First-principles data

## 3R-tungsten disulfide (space group R3m), +2% uniaxial strain along [0001]
GW (G0W0 from PBEsol) results
theoretical energy band gap: 1.40 eV
expt.: unstrained WS2 (3R, R3m): optical gap = 2.07 eV

## cubic mercurous iodide (space group Fm-3m)
rev-vdW-DF2 results
V/N: 33.6 Å³ per atom
expt.: HgI (I4/mmm): volume = 34.92 Å³/atom (150 K, diffraction)

## Bi3SbTe6, free-standing 2D crystal
LAK results
remark: doubtful
electron affinity (EA): 4.03 eV

## tetragonal SrLa2Cu2O6 (space group I4/mmm)
revTPSS results
DOS within ~0.4 eV of EF: 0.159 states/eV per atom

## monoclinic Ta3SbS10 (space group Pm)
PBEsol results
theoretical minimum direct energy gap: 0.265 eV

## tetragonal Ca2V3Ag2O10 (space group I4/mmm)
PBE+U results
V/N: 11.8 Å³ per atom

## tetragonal YScN2 (space group P4/mmm), -4.5% uniaxial strain along [100], other dimensions held
PBEsol results
softest optical mode frequency at q = 0 (negative if unstable): -177.0 cm-1

## Mg4V2O9 (space group P-3c1)
r2SCAN results
theoretical Eg sampled on the k-grid (possibly larger than the full-zone gap, set to 0 when less than 0.1 eV): 2.15 eV

## Sn6C5Ge (space group P3m1)
r2SCAN+rVV10 results
remark: doubtful: it includes the strain energy of another functional's geometry
E_f: 0.71 eV atom⁻¹

## orthorhombic PbSnO2 (space group Cmc2_1), at 1.5 GPa
LDA results
harmonic mean of the directional hole effective masses: 1.484 m₀

## trigonal magnesium germanium nitride (space group P3m1), -2.25% biaxial strain in the (0001) plane
PBE+D3(BJ) results
softest optical mode frequency at q = 0 (negative if unstable): 147.7 cm-1

## rhombohedral MnZrO3 (space group R-3), -0.8% uniaxial strain along [1-100]
rigid-ion Morse (force field) results
V/N: 12.7 Å³ per atom

## tetragonal LaNbC2 (space group P4/mmm), on the lattice of ScNbC2
MACE-MPA-0 (machine-learned potential) results
remark: without LO-TO splitting
maximum zone-center phonon frequency (no LO-TO splitting): 672 cm-1

## orthorhombic W2IrNi (space group Pmmm)
PET-OMat-S (machine-learned potential) results
isotropic shear modulus μ (Hill approximation): 114.7 GPa
isotropic Young's modulus in the Voigt–Reuss–Hill (VRH) scheme: 303.1 GPa
isotropic Poisson ratio (VRH): 0.321
aggregate compressional wave velocity VP: 4.934 km/s
shear sound speed (polycrystalline): 2.534 km/s
elastic-constant Debye temperature TD: 347.5 K

## tetragonal CaSnPb2 (space group P4/mmm)
AM05 results
remark: doubtful
average Fermi velocity: 5.741 10⁵ m/s

## orthorhombic Co3NiSi8 (space group Pmmm), +4.5% uniaxial strain along [100], other dimensions held
PBE results
DOS within ~0.4 eV of EF: 0.306 states/eV per atom
σ (uniaxial, tension positive): 11.52 GPa

## monoclinic In3V3N8 (space group Pm), +3.6% biaxial strain in the (001) plane
PET-OMAD-S (machine-learned potential) results
energy relative to the unstrained structure: 15.22 meV/atom
mean in-plane normal stress in the tension-positive convention: 4.739 GPa

## WMo3S6Se2 (space group Pmm2)
PBE+D3(BJ) results
remark: doubtful
average electron effective mass: 0.57 m₀

## orthorhombic Pb2SnTe4 (space group Ama2)
PBE results
remark: doubtful
average electron effective mass: 0.36 m₀

## rhombohedral LiNaClBr (space group R3m), -1.5% biaxial strain in the (0001) plane
PBE results
remark: without LO-TO splitting
maximum zone-center phonon frequency (no LO-TO splitting): 296 cm-1

## LaGd3O6 (space group P3m1)
MACE-MPA-0 (machine-learned potential) results
V/N: 15.0 Å³ per atom

## orthorhombic Hf3CoPd2Ge3 (space group Amm2), +0.75% shear strain between [010] and [100]
r2SCAN results
DOS within ~0.2 eV of EF: 0.555 states/eV per atom

## monoclinic Ga2Al2P3As (space group Cm)
HSE06@PBE results
theoretical energy band gap: 1.99 eV

## PbCl2 (space group Fm-3m)
PBE results
average electron effective mass: 0.48 m₀

## orthorhombic WZr3Te8 (space group Imm2)
optB88-vdW results
E_f: -0.58 eV atom⁻¹

## trigonal AlBN2 (space group P3m1)
PBEsol results
V/N: 8.2 Å³ per atom

## Ge3N4 (space group P31c)
HSE06@PBE results
theoretical energy band gap: 3.39 eV

## rhombohedral NaTiNBr (space group R3m), +3% biaxial strain in the (0001) plane, other dimensions held
optB86b-vdW results
average Fermi velocity: 1.517 10⁵ m/s
maximum site-projected spin moment: 0.821 μB
energy relative to the unstrained structure: 19.07 meV/atom
mean in-plane normal stress in the tension-positive convention: 6.088 GPa

## Pt2SeTe, free-standing 2D crystal, on the lattice of Pt2STe
PET-OMat-S (machine-learned potential) results
softest optical mode frequency at q = 0 (negative if unstable): 90.69 cm-1

## orthorhombic Ti2NbTaSi4 (space group Pmmm), -0.8% biaxial strain in the (010) plane
PBE results
energy relative to the unstrained structure: 2.510 meV/atom
mean in-plane normal stress in the tension-positive convention: -3.014 GPa

## Bi5AsSe3Te3 (space group P3m1), +2% biaxial strain in the (0001) plane
HSE06 results
remark: doubtful: the k-points may have missed a band edge, or a crossing of bands
theoretical energy band gap: 0.36 eV

## rhombohedral ScSb3STe5 (space group R3m)
MACE-MPA-0+D3(BJ) (machine-learned potential) results
stiffness matrix element C44: 24.27 GPa